Computed values

crystal, space group, system, theory, remark, result, measured
Sc8SnGe3N2, Amm2, -, PET-OMat-S (machine-learned potential), -, E_form -1.1 eV per atom, -
Fe2PtCu2Ni2, C2/m, -, MACE-MPA-0 (machine-learned potential), -, lowest optical-branch frequency at the BZ center (negative for an imaginary mode) 105.3 1/cm, -
Ga2AlB2N5, R3m, external pressure of 6 GPa, LAK, -, electron band mass 0.44 m_0, -
PdAu2, C2/m, -, DFT-PBEsol, -, E_form -0.1 eV per atom, -
USbAsO6, -, "sheet, +3% biaxial strain in its plane", HISS, doubtful, electron affinity 2.9 eV, -
Cu8SnGe, P422, "ε_[110] = -0.5%, uniaxial", PET-OMat-S (machine-learned potential), -, mean atomic volume 14 Å^3/atom, -
LiNaBi2Te4, P2/m, -, PET-MAD-S 1.6 (machine-learned potential), without LO-TO splitting, highest optical phonon frequency at Γ 159 1/cm, -
W2RuCo3, R-3m, -, RPA@PBEsol, doubtful: it includes the strain energy of another functional's geometry, E_form 0.2 eV per atom, -
PdPtNi4B2, Amm2, +0.8% biaxial strain parallel to (001), DFT-r2SCAN, -, lattice parameter along the a axis 6.833 angstrom; b 2.970 angstrom; unit cell dimension c 8.204 angstrom; mass density 11.13 g/cm^3; mean nearest-neighbour distance 2.094 angstrom; minimum first-shell coordination distance d_min of Ni 2.037 angstrom, -
ScPt6Cd, P4/mmm, -, DFT-HSE06, -, density of states N(E) averaged over approximately EF ± 0.2 eV 0.655 states/eV per atom; Voigt–Reuss–Hill shear modulus 74.45 GPa; aggregate Young's modulus Y (VRH) 200.0 GPa; second-order elastic constant C11 287.8 GPa; second-order elastic constant C12 174.8 GPa; second-order elastic constant C13 177.1 GPa, -
ZrW2MoC4, C2/m, -, rMS-RPBEl, -, density of states N(E) averaged over approximately EF ± 0.2 eV 0.415 states/eV per atom, -
ScPd2Ni, P4/mmm, spins ferromagnetic, DFT-r2SCAN, -, theoretical Eg 0.0 eV, -
C36H32O4, P-1, external pressure of 2 GPa, rVV10, -, lattice parameter along the a axis 7.972 angstrom; b 8.660 angstrom; unit cell dimension c 9.772 angstrom; mass density 1.484 g/cm^3; mean nearest-neighbour distance 1.152 angstrom; minimum first-shell coordination distance d_min of H 1.085 angstrom, "C36H32O4 (P-1): a = 8.496, b = 9.22, c = 10.151 Å (single crystal, 293 K, single-crystal X-ray diffraction, on the paper's own axes)"
Ba3LaTa4Ir4, I4mm, -, PET-MAD-S 1.6 (machine-learned potential), -, bulk modulus 42 GPa, -
Nb4CrCuB4, P4/m, -, DFT-HSE06, -, bulk modulus 266 GPa, -
Ba2Ag4InGe3, P-4m2, -, r²SCAN+rVV10+SOC, -, mean atomic volume 23 Å^3/atom, -